Computed values

Crystal & Symmetry & Case & experimental value & Theory & Result \\
\hline
La$_{4}$BC$_{4}$N & Pm & - & - & DFT-PBE & ρ$_{calc}$ 6.24 g/cm3; signed distance to the hull of all other phases (positive above) 59 meV/atom; cohesive energy E$_{c}$ 6.39 eV/atom; density of states at the Fermi level 0.39 per eV per atom \\
CaAuAl & Pnma & - & - & a learned potential, quasi-harmonic to first order, on a structure that the potential relaxed and DFT didn't & average linear thermal expansion coefficient at 300 K (machine-learning potential) 14.7 ppm/°C; mean linear thermal expansion coefficient from 300 to 1000 K predicted by a machine-learning potential 15.3 ppm/°C; average Grüneisen parameter at 300 K from a machine-learning potential 1.76; thermal pressure coefficient at 300 K from a machine-learning potential 3.26 MPa/K; linear thermal expansion coefficient along the a axis at 300 K from a machine-learning potential 17.2 ppm/°C; linear thermal expansivity parallel to b at T = 300 K (machine-learned force field) 9.7 ppm/°C \\
RbAl$_{3}$Te$_{5}$ & Cm & - & - & r2SCAN+rVV10 & volume 34.3 Å³ per atom \\
Zr2SnC MAX phase & P63/mmc & - & - & phonons alone in PBEsol, at 300 K & 300 K mean free path of conduction electrons 9.6 nm \\
MnRh$_{2}$H & I-4m2 & - & - & DFT-r2SCAN & rms electron velocity at the Fermi level 3.22 10⁵ m/s; ω_p²(majority spin) − ω_p²(minority spin) 0.0 eV² \\
TiSe2 & R-3m & - & TiSe2 (P-3m1): volume 21.60 Å³/atom (diffraction) & DFT-r2SCAN & volume 25.6 Å³ per atom \\
SrSnSeS & Pmm2 & gap: own, wavelength: 589, thickness: 500 & - & r2SCAN with independent particles and r2SCAN+rVV10's gap, where absorption reaches 1 per μm & threshold energy hν for an absorption coefficient of 1 per micron 0.51 eV \\
LuCoGa$_{5}$ & P4/mmm & - & - & DFT-r2SCAN & formation energy per atom -0.43 eV/atom \\
BaSrBiTaO6 & P21 & temperature: 300, carriers: holes, doping: 19 & - & AMSET in r2SCAN with spin-orbit coupling & AMSET-calculated hole mobility μ$_{h}$ at 300 K 18 cm2/V·s; AMSET-predicted Seebeck coefficient α at n$_{h}$ = 10¹⁹ cm⁻³ and T = 300 K 316 μV K⁻¹ \\
CsTaF$_{6}$ & Iba2 & ISPIN = 1 & - & DFT-r2SCAN & formation energy per atom -3.52 eV/atom \\
RaZnSbP & P4/nmm & - & - & r2SCAN+rVV10 & formation energy per atom -0.75 eV/atom \\
SbOBr & C2/c & - & - & r2SCAN+D4 & calculated minimum vertical gap between the valence and conduction bands 2.81 eV \\
NbOBr2 & C2 & - & - & DFT-r2SCAN & formation energy per atom -1.78 eV/atom \\
Pr$_{2}$CoGaO$_{6}$ & R-3 & - & - & r2SCAN+U & volume 11.2 Å³ per atom \\
CuAu-type NaBi & - & - & - & r2SCAN+rVV10, from the optical spectrum & free-carrier plasma energy 7.66 eV \\
Cd$_{2}$SiS$_{4}$ & I-4 & - & - & DFT-r2SCAN & ρ$_{calc}$ 3.89 g/cm3; signed distance to the hull of all other phases (positive above) 22 meV/atom; cohesive energy E$_{c}$ 3.44 eV/atom \\
Cu2Th9P2O16 & R-3m & - & - & DFT-r2SCAN & calculated minimum vertical gap between the valence and conduction bands 1.14 eV \\
Pa$_{2}$CO$_{2}$ & P-3m1 & - & - & DFT-r2SCAN & formation energy per atom -2.48 eV/atom \\
SrCaPd & Pnma & - & - & DFT-r2SCAN & net magnetization 0.00 μB per atom \\
Cs$_{2}$H(SH) & I4/m & - & - & r2SCAN+rVV10 & ρ$_{calc}$ 3.83 g/cm3; signed distance to the hull of all other phases (positive above) 75 meV/atom; cohesive energy E$_{c}$ 2.55 eV/atom \\
TaO(PO$_{4}$) & Imm2 & - & - & DFT-HSE06 & net magnetization 0.00 μB per atom \\
MgInN & P4/nmm & - & - & r2SCAN+rVV10 & volume 17.9 Å³ per atom \\
LaGeSi & P6$_{3}$/mmc & - & - & DFT-r2SCAN & volume 23.1 Å³ per atom \\
PbGaBr$_{3}$ & R3c & - & - & DFT-r2SCAN & hole effective mass in the heaviest direction 2.102 m₀; splitting between the top two valence bands at the VBM 0.71 eV; average effective mass of the heavier carrier 1.07 m₀; average effective mass m* of the heavier charge carrier relative to that of the lighter one 1.06 \\